Calculated properties

Rb2NiF6 (space group Fm-3m) by DFT (PBEsol) → mean atomic volume 16.4 Å3/atom [lab value: volume = 16.83 Å³/atom (diffraction)]
WSeTe (space group Pnma) by r2SCAN+D3(BJ) → mean atomic volume 23.3 Å3/atom
In4Ga2Al2Sb3As5 (space group Amm2) by PBE+D3(BJ) → mean atomic volume 28.3 Å3/atom
ordered LiMg₀.₅Zn₀.₅Ag₂ (space group R3̄m, no. 166) by DFT (PBE) → mean atomic volume 16.6 Å3/atom
ordered Zr₀.₅Ti₀.₅Ge₀.₅Si₁.₅ (space group C2, no. 5) by PET-MAD-S 1.6 (machine-learned potential) → mean atomic volume 15.8 Å3/atom
In₂PN (space group P4̄m2, no. 115) by PET-OMAD-S (machine-learned potential) → mean atomic volume 20.0 Å3/atom
B2NP (space group P3m1) by revPBE → mean atomic volume 9.0 Å3/atom
HfSiO₄ (space group I4₁md, no. 109) by r2SCAN+rVV10 → mean atomic volume 10.1 Å3/atom [lab value: HfSiO4 (I41/amd): volume = 10.73 Å³/atom (diffraction)]
ordered K₀.₅Na₁.₅Ga₃ (space group I4mm, no. 107) by PET-MAD-S 1.6 (machine-learned potential) → mean atomic volume 24.2 Å3/atom
ordered Ga₀.₅In₀.₅As₀.₅Sb₀.₅ (space group P3m1, no. 156) by DFT (PBE) → mean atomic volume 29.8 Å3/atom
CuAg (space group P4/nmm, no. 129) by DFT (PBEsol) → mean atomic volume 14.1 Å3/atom
Mo₂N (space group R3̄m, no. 166) by PET-OMat-S (machine-learned potential) → mean atomic volume 12.1 Å3/atom [lab value: Mo2N (I41/amd): volume = 11.76 Å³/atom (diffraction)]
Al₃PAs₂ (space group I4̄m2, no. 119) by r2SCAN meta-GGA → mean atomic volume 22.0 Å3/atom
ordered Sn₀.₆₂₅Ge₀.₁₂₅Si₀.₂₅ (space group I4̄2m, no. 121) by r2SCAN meta-GGA → mean atomic volume 29.5 Å3/atom
NiTiGe₂ (space group Pmn2₁, no. 31) by DFT (PBEsol) → mean atomic volume 14.3 Å3/atom
Na₆AsPS₈ (space group P4̄, no. 81) by DFT (PBEsol) → mean atomic volume 21.1 Å3/atom
wurtzite MgTe by DFT (PBE) → mean atomic volume 34.5 Å3/atom [lab value: volume = 33.00 Å³/atom (diffraction)]
wurtzite ZnS (space group P6₃mc, no. 186) by DFT (PBE) → mean atomic volume 20.2 Å3/atom [lab value: volume = 19.81 Å³/atom (diffraction)]
In2Sb2SeTe5 (space group Cm) by DFT (PBE) → mean atomic volume 33.5 Å3/atom
NbSi₃C₄ (space group P3m1, no. 156) by SevenNet-l3i5 (machine-learned potential) → mean atomic volume 11.4 Å3/atom
GaBiO₃ (space group R3c, no. 161) by PBE+D3(BJ) → mean atomic volume 12.2 Å3/atom
ordered Mg₀.₄Cd₀.₄Hg₀.₂Se (space group C2, no. 5) by r2SCAN meta-GGA → mean atomic volume 27.9 Å3/atom
SnHfS₄ (space group Imma, no. 74) by r2SCAN meta-GGA → mean atomic volume 23.5 Å3/atom
Sn₈NiCu (space group C222, no. 21) by DFT (PBEsol) → mean atomic volume 22.7 Å3/atom
rock-salt YbSe by PET-OMat-S (machine-learned potential) → mean atomic volume 22.6 Å3/atom [lab value: volume = 26.09 Å³/atom (diffraction)]
InBi (space group P63/mmc) by DFT (PBEsol) → mean atomic volume 30.0 Å3/atom [lab value: InBi (P4/nmm): volume = 29.88 Å³/atom (diffraction)]
ordered In₀.₇₅Al₀.₂₅Sb (space group Cm, no. 8) by SevenNet-l3i5+D3(BJ) (machine-learned potential) → mean atomic volume 33.5 Å3/atom
GaAlIn₄As₄Sb₂ (space group C2, no. 5) by DFT (PBEsol) → mean atomic volume 28.3 Å3/atom
AuK₅As₂ (space group P6₃/mmc, no. 194) by PET-OMAD-S (machine-learned potential) → mean atomic volume 33.6 Å3/atom [lab value: volume = 34.15 Å³/atom (diffraction)]
ordered Cs₀.₂₅K₀.₇₅ (space group P4/mmm, no. 123) by DFT (PBEsol) → mean atomic volume 77.5 Å3/atom
Os₃BeMn₄Ti₈ (space group Pm3̄m, no. 221) by PET-OMat-S (machine-learned potential) → mean atomic volume 13.9 Å3/atom
niccolite (NiAs) by DFT (PBEsol) → mean atomic volume 14.2 Å3/atom [lab value: volume = 14.07 Å³/atom (diffraction)]